## YSi₂ (yttrium disilicide) (space group P6/mmm)
PBEsol results
lattice constant a: 4.073 angstrom
unit cell dimension c: 3.887 angstrom
experiment: a = 3.85, c = 4.14 Å (diffraction)